First-principles data

Formula  Symmetry  Case  experiment  Functional  Result
Ti2CuPdGa2  P-6m2  -  -  DFT-PBEsol  density of states within about 0.2 eV of the Fermi level 0.757 states/eV per atom; shear modulus (Hill average) 67.33 GPa; Young's modulus (Hill average) 175.4 GPa; elastic constant C11 278.0 GPa; elastic constant C12 116.0 GPa; elastic constant C13 89.07 GPa
Ca3Al2S6  R3  -  -  r2SCAN+rVV10  theoretical smallest direct gap 2.821 eV
Al4N3P  P3m1  at 9 GPa  -  DFT-PBEsol  volume 12 Å³/atom
3R-AlAgO2  -  -  AlAgO2 (P63/mmc): volume 11.09 Å³/atom (diffraction)  WC  volume 11 Å³/atom